{"formula": "Al₂Zr", "sg": "P6/mmm", "xc": "r²SCAN", "a [angstrom]": 4.403, "unit-cell edge length c [angstrom]": 3.205, "crystal density [g/cm3]": 4.481, "mean nearest-neighbour (NN) spacing [angstrom]": 2.696, "experiment": "Al2Zr (P63/mmc): density = 4.561 g/cm³ (X-ray density)"}
{"formula": "CaMg₂Te₃", "sg": "P-3m1", "xc": "AK13", "calculated band gap [eV]": 2.41}
{"formula": "C15 Co₂Yb", "case": "+2% biaxial strain parallel to (001)", "xc": "PBEsol", "remark": "without LO-TO splitting", "highest-frequency Γ mode without LO–TO splitting [cm-1]": 265}
{"formula": "TaTiZn₄", "sg": "P4/mmm", "xc": "MACE-MPA-0 (machine-learned potential)", "remark": "without LO-TO splitting", "highest-frequency Γ mode without LO–TO splitting [cm-1]": 198}
{"formula": "NbNiPt", "sg": "C2/c", "xc": "N12", "formation energy from the elements [eV/atom]": -0.49}
{"formula": "2H-S₂W", "xc": "LC-ωPBE", "calculated minimum direct band gap [eV]": 6.074, "experiment": "smallest direct gap = 1.97 eV (roughly, as the A exciton's energy, at an unstated temperature, by spectroscopic ellipsometry, on exfoliated multilayer flakes)"}
{"formula": "KAgSbCl6", "sg": "C2", "xc": "r²SCAN", "formation energy from the elements [eV/atom]": -1.13}
{"formula": "Mo₂NiRu₃", "sg": "P3m1", "case": "sheared by +1.5% between the [11-20] and [1-100] axes", "xc": "r²SCAN", "remark": "without LO-TO splitting", "highest-frequency Γ mode without LO–TO splitting [cm-1]": 250}
{"formula": "C₃TiVW", "sg": "P3m1", "case": "+1% biaxial strain parallel to (10-10)", "xc": "r²SCAN", "cell volume per atom [Å³/atom]": 9.9}
{"formula": "ordered BeSe₀.₄Te₀.₆", "sg": "I-4m2", "case": "pressure: 12 GPa", "xc": "PBEsol", "cell volume per atom [Å³/atom]": 17.4}
{"formula": "Re₂TaTi", "sg": "Pmmm", "xc": "r²SCAN", "resistivity ρ at 300 K [uOhm cm]": 6.6}
{"formula": "Al₂B₂GaP₅", "sg": "Imm2", "xc": "PBEsol", "remark": "doubtful: the gap is so narrow that the bands may be inverted", "hole conductivity effective mass (directional harmonic mean) [m_0]": 0.328}